First-principles data

| Compound | Symmetry | System | Functional | Remark | Result | expt. |
|---|---|---|---|---|---|---|
| ruthenium tin silicide Ru4Sn3Si | R3 | - | PBE | - | formation energy -0.11 eV/atom | - |
| lithium niobium tantalum oxide Li2NbTaO6 | R-3 | - | PBE | without LO-TO splitting | highest zone-center phonon frequency 868 cm-1 | - |
| GeBiSbSe4 | I-4m2 | at 8 gigapascals | LDA | - | volume 23.6 Å³/atom | - |
| cesium rubidium magnesium fluoride CsRbMg2F6 | P-6m2 | - | PBE | - | mean electron effective mass 0.50 m_e | - |
| SnSSe | Cm | - | LDA | - | mean electron effective mass 0.35 m_e | - |
| calcium indium oxide Ca2In2O5 | Ima2 | +0.5% (001) biaxial strain | PBE | - | energy relative to the unstrained cell 0.446 meV/atom; mean in-plane stress, positive in tension 0.998 GPa | - |
| SnSi7C8 | Cm | at 6 GPa | r2SCAN | - | lattice constant a 21.09 Å; lattice constant b 3.108 Å; lattice constant c 5.392 Å; density 3.998 g/cm³; mean distance to the nearest neighbour 1.876 Å; shortest distance from Sn to its first shell of neighbours 2.045 Å | - |
| Y2Fe5Ni5 | Amm2 | - | PBE | - | longest distance from Y to its first shell of neighbours 3.238 Å | - |
| cesium manganese nickel iodide Cs2MnNiI6 | P-3m1 | - | PBE | - | volume 40.9 Å³/atom | - |
| barium mercury copper oxide Ba2HgCuO4 | P4/mmm | +1.6% (100) biaxial strain | PBEsol | - | density of states within about 0.2 eV of the Fermi level 0.090 states/eV per atom; energy relative to the unstrained cell 3.347 meV/atom; mean in-plane stress, positive in tension 2.011 GPa | - |
| indium gallium phosphide In5GaP6 | P-4m2 | -1% strain applied along the [001] axis | PBEsol | - | volume 24.3 Å³/atom | - |
| hafnium tantalum niobium carbide Hf2TaNbC4 | Imma | Imma configuration, 62% heteroatomic pairs | PET-MAD-S 1.6 (machine-learned potential) | - | shear modulus (Hill average) 167.5 GPa; Young's modulus (Hill average) 410.9 GPa; highest zone-centre vibration of the computed cell 710.8 cm⁻¹; energy relative to the P2/m order 11.04 meV/atom | - |
| potassium manganese oxide KMnO2 | I-42d | - | PET-OMat-S (machine-learned potential) | - | shear modulus (Hill average) 20.83 GPa; Young's modulus (Hill average) 54.35 GPa; elastic constant C11 120.0 GPa; elastic constant C12 26.09 GPa; elastic constant C13 28.23 GPa; elastic constant C33 48.69 GPa | - |
| potassium zinc phosphide K4ZnP2 | R-3m | - | B3LYP | - | computed smallest direct gap 2.215 eV | - |
| magnesium cadmium zinc oxide Mg3CdZn4O8 | Pm | +2.4% (001) biaxial strain | SevenNet-0 (machine-learned potential) | - | volume 13.1 Å³/atom | - |
| ruthenium cobalt nickel silicide RuCo2NiSi8 | Pmmm | - | PBEsol | - | longest distance from Ni to its first shell of neighbours 2.348 Å | - |
| Ta3Mo2 intermetallic | Fmmm | - | PBEsol | - | formation energy -0.06 eV/atom | - |
| hafnium titanium oxide HfTi3O8 | Cmmm | +1% strain applied along the [100] axis | GFN1-xTB (tight binding) | doubtful | mean electron effective mass 3.91 m_e | - |
| nickeline (NiAs) | P6_3/mmc | - | r2SCAN | - | density of states within about 0.2 eV of the Fermi level 0.494 states/eV per atom; mean Fermi velocity 5.949 10⁵ m/s | - |
| layered LiNiO2 | R-3m | +1.5% biaxial strain in the (0001) plane | PBEsol | - | net magnetic moment 0.25 μB/atom | - |
| indium gold antimonide InAuSb2 | P3m1 | - | PET-OMAD-S (machine-learned potential) | - | lowest optical phonon at the zone centre (negative if imaginary) 31.79 cm⁻¹ | - |
| Dy7Mn4HgGa12 intermetallic | P4/m | - | PBE | - | formation energy -0.42 eV/atom | - |
| 3C-AlN | - | +2.25% (111) biaxial strain | PBEsol | - | lowest optical phonon at the zone centre (negative if imaginary) 608.7 cm⁻¹; mean electronic relative permittivity 4.722; long-wavelength refractive index (mean over directions) 2.173; birefringence (extraordinary less ordinary index) -0.023 | unstrained AlN (wurtzite, P63mc): refractive index = 2.2 (300 K); unstrained AlN (zinc blende, F-43m): electronic permittivity = 4.2 |
| MoTaP2Cl2 | P-6m2 | - | PBE+D3(BJ) | - | density of states within about 0.2 eV of the Fermi level 0.658 states/eV per atom | - |
| cobalt platinum nickel silicide CoPt3Ni4Si8 | Pm | - | r2SCAN | - | density of states within about 0.4 eV of the Fermi level 0.258 states/eV per atom | - |
| Nb2WMoS6Se2 | - | sheet, +1.5% biaxial strain in its plane | LDA | - | work function 6.12 eV | - |
| HfGeO4 | Cmmm | - | PBE | - | volume 11.3 Å³/atom | HfGeO4 (I41/a): volume = 10.34 Å³/atom (diffraction) |
| Cs2Sc2SO3 | R-3m | - | LDA | - | volume 25.7 Å³/atom | - |
| PdNiGe2 | P21/m | +3% biaxial strain in the (010) plane | PBEsol | - | volume 14.6 Å³/atom | - |
| GaAl2 intermetallic | P-3m1 | +2.4% (0001) biaxial strain | LDA | doubtful | energy relative to the unstrained cell 3.710 meV/atom | - |
| ScGaBN3 | Amm2 | - | rVV10 | - | formation energy -0.58 eV/atom | - |
| TiW intermetallic | P4/mmm | - | r2SCAN | - | net magnetic moment 0.35 μB/atom | - |